Within MACE-MPA-0 (machine-learned potential), Fe2PtPd in P4/mmm (-3% biaxial strain in the (100) plane, other dimensions held) is found to have a strain energy of 33.02 meV per atom and a mean biaxial stress (tension positive) of -13.58 GPa.

Within DFT-PBEsol, AlLa₂O₆Ru in P4/mmm (external pressure of 3 GPa) is found to have a cell parameter a of 3.839 angstrom, a c-axis lattice parameter of 7.663 angstrom, a crystallographic density Dx of 7.380 g/cm³, a ⟨dNN⟩ of 2.049 angstrom and a mean Ru-site bond distance (CN = 6) of 1.945 angstrom.

La3Tl in Pm-3m (+1% biaxial strain in the (001) plane) was studied in DFT-PBE, where its D(E) averaged from about 0.2 eV below to about 0.2 eV above EF equals 1.293 states/eV per atom.

Within PET-OMat-S (machine-learned potential), N₇Sc₅Y₂ in R3̄m is found to have a bulk modulus K of 180 GPa.

Within DFT-PBE, Al₂InO₈ScSn₂ in Pm (external pressure of 3 GPa) is found to have a crystallographic density Dx of 5.517 g/cm³, a ⟨dNN⟩ of 2.000 angstrom and a mean Sn-site bond distance (CN = 4) of 2.414 angstrom.

As₂MnNi in P3̄m1 (biaxially strained by -2.4% in the (0001) plane) was studied in DFT-PBE (remark: not the ground state), where its strain along the (0001) plane normal equals 2.539 %.

GeTa in P6₃/mmc was studied in revPBE, where its D(E) averaged from about 0.2 eV below to about 0.2 eV above EF equals 0.856 states/eV per atom and its mean Fermi velocity ⟨vF⟩ equals 4.024 10⁵ m/s.

Ga3PAs2 in Cc (+2.25% biaxial strain in the (010) plane, other dimensions held) was studied in DFT-PBEsol, where its theoretical Eg equals 0.44 eV.

Within PBE+U, Cl₆Eu₄O in P6₃mc is found to have a volume per atom of 26.1 A^3/atom. Measurements on it find a volume of 25.15 Å³/atom (diffraction).

Within MACE-MPA-0 (machine-learned potential), CoPd2NiGe4 in Pm (at 9 GPa) is found to have a volume per atom of 14.1 A^3/atom.

Within DFT (LDA), Fe₄N in Pm3̄m is found to have a magnetic moment per atom of 1.51 Bohr magnetons per atom. Experiment gives Fe4N (Pm-3m) a saturation moment per atom of 1.78 μB (0 K, absolute saturation).

Within MACE-MPA-0 (machine-learned potential), BTa₂ in P3̄m1 is found to have a lowest zone-centre optic mode frequency (negative when imaginary) of 103.9 1/cm.

Within PET-OMat-S (machine-learned potential), CoCuInNi in F4̄3m is found to have a lowest zone-centre optic mode frequency (negative when imaginary) of 135.2 1/cm.

AuBi₂NiSn₆ in C2 (biaxially strained by -2.25% in the (010) plane) was studied in PET-OMat-S (machine-learned potential), where its volume per atom equals 25.5 A^3/atom.

LuO₄Ta in Pmn2₁ was studied in DFT-r2SCAN, where its volume per atom equals 21.1 A^3/atom. As measured, LuO4Ta (P2/c) has a volume of 11.92 Å³/atom (diffraction).

Within revPBE, Ba₂MnO₆Ta in P4/mmm is found to have a D(E) averaged from about 0.2 eV below to about 0.2 eV above EF of 0.074 states/eV per atom, a spin polarisation near the Fermi level of 96.89 % and a largest atomic spin magnetic moment of 3.620 Bohr magnetons.

AsF₈Ta in Cmmm (using the SbTaF₈ cell parameters) was studied in DFT-PBE, where its theoretical direct band gap equals 2.837 eV.

Within DFT-PBE, W2TiRuO8 in Pm (+0.5% biaxial strain in the (001) plane) is found to have a cell parameter a of 4.857 angstrom, a b-axis lattice constant of 2.870 angstrom, a c-axis lattice parameter of 9.600 angstrom, a crystallographic density Dx of 8.001 g/cm³, a ⟨dNN⟩ of 1.937 angstrom and a smallest first-neighbour distance of tungsten of 1.852 angstrom.

Ga₃Mg in Pm3̄m (using the LuGa₃ cell parameters) was studied in DFT-r2SCAN, where its bulk modulus K equals 52 GPa.

Within DFT (LDA), Al₃GaIn₂N₆ in P3m1 is found to have a CBM effective mass of 0.34 mₑ.

Within DFT (LDA), 1T-Se₂Ti in P3̄m1 (biaxially strained by +1.6% in the (0001) plane) is found to have a theoretical Eg of 0.00 eV. Measurements on unstrained Se2Ti (P-3m1) find a band gap of 0.07 eV.

Within DFT-r2SCAN, Fe₂MnNi₅Pt₄ in Pmm2 (remark: doubtful: it includes the strain energy of another functional's geometry) is found to have an E_f of -0.27 eV per atom.

Heusler MnNi₂Sn (biaxially strained by -1.6% in the (111) plane) was studied in rSCAN, where its magnetic moment per atom equals 1.08 Bohr magnetons per atom. Experiment gives unstrained MnNi2Sn (Fm-3m) a saturation moment per atom of 1.012 μB (saturation magnetisation).

Al₂Cu₂HfO₈Sn in Imm2 was studied in SevenNet-l3i5 (machine-learned potential), where its lowest zone-centre optic mode frequency (negative when imaginary) equals 46.55 1/cm.

Within GFN1-xTB (tight binding), beta-N₄Si₃ in P6₃/m (-1% strain applied along the [11̄00] axis) is found to have a theoretical Eg of 4.93 eV. In the lab, unstrained N4Si3 (amorphous) shows a band gap of 5.0 eV (298 K).

AgBiBr₅Cs₂I in I4mm (external pressure of 6 GPa) was studied in PBE+D3(BJ), where its hole eff. mass (directional harmonic avg.) equals 0.252 mₑ.

MgCuO2 in Cm was studied in DFT-PBE, where its magnetic moment per atom equals 0.24 Bohr magnetons per atom.

YAgSTe in Pmm2 (+2% biaxial strain in the (001) plane, other dimensions held) was studied in DFT-PBEsol (remark: doubtful: the gap is so narrow that the bands may be inverted), where its hole eff. mass (directional harmonic avg.) equals 0.683 mₑ.

PdPtSi₄ in R3̄m was studied in PET-OMat-S (machine-learned potential), where its lowest zone-centre optic mode frequency (negative when imaginary) equals 44.04 1/cm.

Mg₃Mn₂O₆ in R3̄c was studied in PBE+U, where its largest atomic spin magnetic moment equals 4.530 Bohr magnetons.

AlCo₂Mo in P4/mmm was studied in PW91, where its E_f equals -0.16 eV per atom.

Within DFT (LDA), AuCoCuIn in F4̄3m ((110)-plane biaxial strain: -3.6%, cell clamped out of plane) (remark: doubtful) is found to have a largest atomic spin magnetic moment of 0.007 Bohr magnetons and a mean biaxial stress (tension positive) of -18.40 GPa.